Task: estimate the rSCAN result for TeO₂H₂ (space group P4/mmm, #123).
Answer: calculated energy gap 0.0 eV

Task: estimate the MACE-MPA-0 (machine-learned potential) result for AuGaSnSe4 (space group I-4).
Answer: elastic stiffness c44 17.61 GPa, polycrystalline Poisson's ratio ν (Hill average) 0.302, longitudinal sound speed in the polycrystalline material 2.803 km/s, vt (polycrystal) 1.493 km/s and Debye temperature ΘD from the average sound velocity 164.3 K

Q: What does MACE-MPA-0 (machine-learned potential) give for LaAuCu₄ intermetallic (space group F4̄3m, #216)?
A: The minimum optical phonon frequency ω_min at the Γ point (imaginary modes negative) is 67.35 cm⁻¹.

Q: What does r2SCAN+D3(BJ) give for C₄H₁₂P₁₀S₈ (space group P1̄, #2)?
A: The average electron effective mass is 1.48 mₑ.

Task: estimate the r²SCAN result for FePd₅ intermetallic (space group R32, #155).
Answer: N(E) within ~0.2 eV of EF 0.687 states/eV per atom, spin polarization ratio near the Fermi energy -57.33 % and max. atomic spin moment ms 3.549 μB

Q: What does PET-MAD-S 1.6 (machine-learned potential) give for ordered Hf₂Te₂.₅S₀.₅ (space group C2/m, #12)?
A: The bulk modulus K is 52 GPa.

Task: estimate the TASK result for C₅H₁₃Cl₃N₂Zn (space group P2₁, #4) (under 2 GPa pressure).
Answer: calculated energy gap 7.3 eV

Task: estimate the r2SCAN+D3(BJ) result for C₂N₂Te₃ (space group Pnma, #62) (+3.6% (100) biaxial strain, out-of-plane dimension fixed).
Answer: average electron effective mass 0.68 mₑ

Task: estimate the PET-OMat-S (machine-learned potential) result for strontium cobalt gallium oxide (SrCoGaO₆) (space group P3̄1m, #162).
Answer: VRH shear modulus G 18.83 GPa, Young's modulus E in the Hill approximation 52.61 GPa, maximum zone-centre phonon frequency ω_max of the modelled cell 608.2 cm⁻¹, relative energy E_rel (reference: P312 ordering) 15.22 meV/atom, polycrystalline Poisson's ratio ν (Hill average) 0.397 and longitudinal sound speed in the polycrystalline material 5.062 km/s

Task: estimate the r²SCAN result for PtPdSi (space group Amm2) (+3% uniaxial strain along [100]).
Answer: longest center-to-vertex distance in the Pt coordination polyhedron 2.935 angstrom and average lateral strain -1.126 %

Task: estimate the PET-MAD-S 1.6 (machine-learned potential) result for Ba₅LiZn₄ intermetallic (space group P4/mmm, #123) (remark: without LO-TO splitting).
Answer: top zone-centre optical mode 214 cm⁻¹

Q: What does GGA-PBEsol give for strontium palladium hydride (SrPdH₆) (space group R3̄m, #166)?
A: The atomic volume is 10 Å³/atom.

Task: estimate the BEEF-vdW result for ordered Mg₀.₈Zn₀.₂Se (space group R3̄m, #166) (remark: doubtful: it includes the strain energy of another functional's geometry).
Answer: formation energy per atom -1.1 eV/atom

Task: estimate the HSE result for strontium zinc fluoride (Sr₂ZnF₆) (space group I4/mmm, #139).
Answer: calculated minimum direct band gap 8.091 eV

Q: What does GGA-PBEsol give for Co₂BO₃F (space group R3̄c, #167) (remark: not the ground state)?
A: The bulk modulus K is 83 GPa.

Q: What does MACE-MPA-0+D3(BJ) (machine-learned potential) give for CdI2-type silicon disulfide (space group P3̄m1, #164)?
A: The formation energy per atom is -0.7 eV/atom.
When SiS2 (Ibam) is measured, the formation enthalpy is -250.6 kJ/mol (298 K).

Q: What does SevenNet-0 (machine-learned potential) give for Y₂AsBi (space group P4/mmm, #123)?
A: The VRH shear modulus G is 24.96 GPa, the Young's modulus E in the Hill approximation is 66.53 GPa, the elastic stiffness c11 is 99.62 GPa, the elastic stiffness c12 is 71.88 GPa, the elastic stiffness c13 is 28.20 GPa and the elastic stiffness c33 is 141.0 GPa.

Task: estimate the GGA-PBEsol result for scandium iridium oxide (Sc₃IrO₆) (space group R3̄, #148) (-0.5% biaxial strain parallel to (0001)) (remark: doubtful).
Answer: harmonic average of the effective mass of holes over crystal directions 2.272 mₑ

Q: What does r2SCAN+rVV10 give for lead mercury sulfide (PbHgS₂) (space group P2₁/m, #11)?
A: The calculated density is 7.734 g/cm3, the average nearest-neighbor distance ⟨dNN⟩ is 2.582 angstrom, the unit-cell parameter a is 6.757 angstrom, the b-axis length is 4.057 angstrom, the lattice constant c is 7.554 angstrom and the β (conventional cell) is 101.9 degrees.

Task: estimate the N12-SX result for KSeO₄ (space group P1̄, #2).
Answer: calculated energy gap 5.5 eV

Task: estimate the PBEsol+DMFT result for Sc₃NiZn₂ intermetallic (space group P3̄m1, #164).
Answer: maximum long-time d-shell magnetic moment in the paramagnetic phase 0.084 μB, maximum short-time (τ = 0) d-shell moment 1.022 μB and m*/m_band 1.068

Q: What does HSE give for SrCu₄Sn intermetallic (space group F4̄3m, #216)?
A: The calculated energy gap is 0.4 eV.

Q: What does GGA-PBEsol give for SmMn₂Sn₂ intermetallic (space group I4/mmm, #139) (lattice fixed to that of SmMn₂Ge₂)?
A: The N(E) within ~0.2 eV of EF is 2.197 states/eV per atom, the spin polarization ratio near the Fermi energy is 65.09 % and the max. atomic spin moment ms is 5.409 μB.

Task: estimate the DFT-LDA result for TlKS (space group Pnma) (remark: doubtful: it relaxed to a cell whose proportions differ from the given one's by over 8%).
Answer: average electron effective mass 0.55 mₑ

Q: What does PBEsol+D4 give for beryllium zinc sulfide (Be₂Zn₅S₇) (space group R3m, #160)?
A: The harmonic average of the effective mass of holes over crystal directions is 0.515 mₑ.

Task: estimate the PET-OMat-S (machine-learned potential) result for lanthanum indium selenide (La₅InSe₄) (space group I4/m, #87) (+1% uniaxial strain parallel to [110]).
Answer: E(ε) − E(0) 0.561 meV/atom and uniaxial stress σ (positive in tension) 0.597 GPa

Q: What does DD-RSH-CAM give for KBa2BiO5 (space group Immm)?
A: The calculated minimum direct band gap is 4.567 eV.

Task: estimate the r2SCAN+D3(BJ) result for Zr2NbReS8 (space group Imm2) (-1.5% uniaxial strain along [001]).
Answer: N(E) within ~0.4 eV of EF 0.285 states/eV per atom, E(ε) − E(0) 1.976 meV/atom and uniaxial stress σ (positive in tension) -2.109 GPa

Task: estimate the r²SCAN result for lead platinum oxide (PbPtO₄) (space group I4₁md, #109) (remark: doubtful).
Answer: harmonic average of the effective mass of holes over crystal directions 2.429 mₑ

Q: What does PET-OMat-S (machine-learned potential) give for SrNiGa3 (space group I4mm)?
A: The bulk modulus K is 61 GPa.

Task: estimate the r²SCAN result for stannite Cu₂HgGeS₄ (space group I4̄2m, #121) (-2% uniaxial strain parallel to [100]).
Answer: atomic volume 20 Å³/atom
Experimentally, unstrained Cu2HgGeS4 (I-42m) has a volume of 19.84 Å³/atom (diffraction).

Q: What does HSE give for PuIn₂ intermetallic (space group Cmmm, #65) (+2.25% biaxial strain parallel to (100)) (remark: not the ground state)?
A: The net magnetic moment μ is 0.0 μB per atom.